Simulation summary

Compound  Space group  Case  Method  Remark  Result  lab value
Na4IrS4  C2/m, #12  -  DFT (PBEsol)  not the ground state  incompressibility 26 GPa  -
Sn2TiPbO6  P4mm, #99  -  MACE-MPA-0 (machine-learned potential)  doubtful: it relaxed to a cell whose proportions differ from the given one's by over 8%; without LO-TO splitting  maximum zone-center phonon frequency (no LO-TO splitting) 843 cm^-1  -
SrZrBiSbO8  Cm, #8  -  SevenNet-0 (machine-learned potential)  -  lowest zone-centre optic mode frequency (negative when imaginary) 58.81 cm^-1  -
V2Ni3  Cmcm, #63  -  DFT (r2SCAN)  -  magnetization M 0.40 μB per atom  -
Mn2Mo  C2/m  -  DFT (PBEsol)  -  lowest zone-centre optic mode frequency (negative when imaginary) 90.16 cm^-1  -
WC-type molybdenum phosphide  -  +1.2% shear, axes [11-20] and [0001]  DFT-LDA  -  DOS near E_F (about ±0.2 eV) 0.379 states/eV per atom; mean carrier speed at the Fermi energy 6.357 10⁵ m/s; energy relative to the unstrained structure 1.185 meV/atom; τ 2.270 GPa  -
MgZnTe2  P3m1, #156  -  PET-OMat-S (machine-learned potential)  -  ΔH_f -0.66 eV/atom  -
beta-dichromium nitride  -  at a pressure of 16 GPa  DFT (PBEsol)  -  average volume per atom 8.9 A^3/atom  Cr2N (P-31m) at ambient pressure: volume 9.97 Å³/atom (diffraction)